vdW-DF-cx gives LiBaBi (#194) an elastic modulus C13 of 17.73 GPa, an elastic modulus C33 of 37.17 GPa, an elastic modulus C44 of 26.04 GPa, a Poisson's ratio (Voigt–Reuss–Hill average) of 0.181, a longitudinal sound velocity vl (polycrystalline) of 3.178 km s⁻¹ and an isotropic aggregate VS of 1.983 km s⁻¹. r²SCAN gives Li on the Ga site in Ca2Cu3Ga2 (#12) (sublattice concentration 1/8) a length of lattice vector a of 10.75 Å, a unit-cell parameter b of 3.997 Å, a c-axis lattice parameter of 6.937 Å, an average distance from the impurity site to the 5 nearest atoms of 2.512 Å and a change in cell volume per atom of 0.111 %. PBEsol predicts that a (110) slab of LiAlTe2 (#122) (thickness t = 15.7 Å) has an electron affinity of 3.65 eV. r²SCAN gives a (101) slab of Mo2Ni (#140) (thickness t = 9.2 Å) an E_surf of 2.86 J/m². r²SCAN+SOC gives Al substituting for Ga (next to 3 P) in Ga3B2P3Sb2 (R3m) (16.7% Al) a density of electronic states g(E) within roughly 0.4 eV on either side of the Fermi level of 0.114 states/eV per atom. r²SCAN+SOC predicts that the (11-20) surface of RbWCl6 (R-3m) (14.2 Å film) (remark: doubtful: it includes the strain energy of another functional's geometry) has an E_surf of 0.06 J/m². r²SCAN predicts that Pt on the Ga site in wurtzite GaAs (#186) (4.17% Pt doping) has a length of lattice vector a of 3.981 Å, a c-axis lattice parameter of 6.619 Å, an average distance from the impurity site to the 4 nearest atoms of 2.422 Å and a change in cell volume per atom of -0.155 %. HSE06 predicts that a (101) slab of Ti2Co2Pd (#127) (thickness t = 9.3 Å) (remark: doubtful: it includes the strain energy of another functional's geometry) has an E_surf of 2.39 J/m². HISS predicts that the (11-20) surface of RbSnInCl6 (P312) (14.1 Å film) has a computed band-gap energy of 4.65 eV. rMS-RPBEl gives Y2Zn8InGa (Immm) a density of electronic states g(E) within roughly 0.4 eV on either side of the Fermi level of 0.337 states/eV per atom. HSE06 gives a (11-20) slab of YScCSe (#160) (thickness t = 3.6 Å) an electron affinity of 2.18 eV. BEEF-vdW gives Rh substituting for Ti in ilmenite-type ZnTiO3 (R-3) (1 in 8) a total magnetization of the cell of 0.999 μ_B and a largest atomic spin magnetic moment of 0.560 μ_B. LDA gives a (100) slab of SrInP (#62) (thickness t = 11.1 Å) a computed band-gap energy of 0.00 eV. GAM predicts that Ge substituting for In (next to 1 As and 3 P) in In2Ga4PAs5 (P3m1) (1 in 8) (remark: doubtful) has a total magnetization of the cell of 0.334 μ_B and a largest atomic spin magnetic moment of 0.045 μ_B. PBEsol predicts that the neutral Nb self-interstitial in NaLiNb2Se4 (#164) (supercell size: 32 atoms, reference: pure elements) has a ΔEf of 3.92 eV. PET-OMat-S (machine-learned potential) gives a (101) slab of Ba3CaMg2 (#123) (thickness t = 8.2 Å) an E_surf of 0.34 J/m². r²SCAN+SOC predicts that neutral antisite Sb on the Cu sublattice (site 1 of 3) in Ba2Cu4GeSb3 (#115) (supercell size: 30 atoms, reference: pure elements) (remark: doubtful: it includes the strain energy of another functional's geometry) has a ΔEf of 1.53 eV. PET-MAD-S 1.6 (machine-learned potential) gives K2ZnF4 (I4/mmm) a V/N of 15.3 Å^3/atom. Experimentally, it has a volume of 15.42 Å³/atom (diffraction). HISS gives a (001) slab of CaPtGe (#14) (thickness t = 13.9 Å) a density of electronic states g(E) within roughly 0.2 eV on either side of the Fermi level of 0.385 states/eV per atom. PBEsol predicts that AgCu6In (#187) has a density of electronic states g(E) within roughly 0.4 eV on either side of the Fermi level of 0.265 states/eV per atom. PBEsol gives a sheet of Sn3S4Se2 a computed largest energy gap near the Fermi level of 0.932 eV and a computed highest occupied to lowest unoccupied eigenvalue gap of 0.932 eV. vdW-DF3-opt1 gives a (100) slab of Ag2Zn2Sn (#127) (thickness t = 7.8 Å) a work function φ of 4.50 eV. HSE06 predicts that the (11-20) surface of CoAuAgSn2 (P3m1) (8.7 Å film) (remark: doubtful: it includes the strain energy of another functional's geometry) has an E_surf of 0.05 J/m². AM05 predicts that Li on the Cu site in Ni2CuZn5 (#139) (sublattice concentration 1/4) (remark: doubtful: it includes the strain energy of another functional's geometry) has a ΔE_sub of 0.13 eV.